Computed values

Formula	Space group	System	measured	Theory	Remark	Result
NaBBr4	Cmcm, No. 63	-	-	GGA-PBEsol	-	E$_{form}$ -0.97 eV/atom
cubic strontium cobaltite	-	(111) in-plane biaxial strain of +1%	unstrained SrCoO3 (Pm-3m): volume 11.23 Å³/atom (diffraction)	SevenNet-l3i5 (machine-learned potential)	-	volume 11.7 Å3/atom
HfZr3O8	P-4m2	-0.8% biaxial strain in the (110) plane	-	GGA-PBEsol	-	strain energy per atom 2.080 meV/atom; average in-plane stress (tensile positive) -3.579 GPa
RuCoNi2	F-43m	-	-	SevenNet-l3i5 (machine-learned potential)	-	volume 11.6 Å3/atom
Sr2PdO3	Immm	+0.75% biaxial strain in the (100) plane	-	GGA-PBE	-	lowest q = 0 optical phonon frequency ν$_{opt}$ (minus sign if imaginary) -129.9 cm-1
RuCo$_{6}$Ni	Pm	[001] axis strained uniaxially by -0.75%	-	MACE-MPA-0 (machine-learned potential)	-	volume 11.4 Å3/atom
MnFe$_{2}$Pt$_{2}$Ni$_{7}$	Pmm2	-	-	GGA-PBEsol	doubtful: it includes the strain energy of another functional's geometry	E$_{form}$ -0.12 eV/atom
Ga$_{4}$AlAs$_{3}$Sb$_{2}$	Cm	-	-	SevenNet-l3i5 (machine-learned potential)	-	volume 26.0 Å3/atom
Cs2Sn2Cl3Br3	Pmm2	-	-	PET-MAD-S 1.6+D3(BJ) (machine-learned potential)	-	volume 36.4 Å3/atom
cubic cadmium selenide	F-43m	at 2 GPa	CdSe (zincblende, F-43m) at ambient pressure: zone-centre TO phonon 169 cm⁻¹ (300 K)	Stillinger-Weber (force field)	without LO-TO splitting	top zone-centre optical mode 268 cm-1
ScGaN2	P3m1	-	-	LDA (VWN)	-	theoretical bandgap 2.17 eV
strontium tellurite	P2$_{1}$/m	-	-	BLYP	-	theoretical bandgap 1.83 eV
CdGe$_{3}$Cu$_{2}$O$_{6}$	P4mm	-	-	LDA	doubtful: it includes the strain energy of another functional's geometry	E$_{form}$ -0.95 eV/atom
tungsten semicarbide	Pbcn	[001] axis strained uniaxially by +0.8%	-	PET-MAD-S 1.6 (machine-learned potential)	-	volume 12.5 Å3/atom
2H-AgNiO2	P63/mmc	-	-	r2SCAN+rVV10	-	net magnetization 0.25 μB/atom
nickel thiophosphate	C2/m	-	ordered moment 1.05 μB (monoclinic layered honeycomb, for Ni, quoted from earlier experiment)	PBE+D3(BJ)	-	directionally averaged hole effective mass (harmonic mean) 0.755 m_0; largest atomic spin magnetic moment 1.079 μ_B